First-principles data

CrSnO₂F in P4mm / HSE / computed min. direct gap: 2.59 eV
LiPHF₅ in P-1 / HSE / computed min. direct gap: 9.94 eV
B2 KF / HSE / computed min. direct gap: 8.95 eV [measured: KF (rocksalt, Fm-3m): band gap 10.7 eV]
Hf₅N₄Se₄ in P2/m / r2SCAN+rVV10 / computed min. direct gap: 0.38 eV
WAsSe in R-3m / r²SCAN / computed min. direct gap: 0.93 eV
Sr₂LaN₂Cl in P-3m1 / HSE / computed min. direct gap: 2.02 eV
CaMgTi₂O₆ in R3 / PBE0 / computed min. direct gap: 5.83 eV / D_calc: 3.92 g/cm³
YPtSb in F-43m / HSE / computed min. direct gap: 0.87 eV / D_calc: 9.53 g/cm³ [measured: band gap 0.16 eV (high-temperature resistivity)]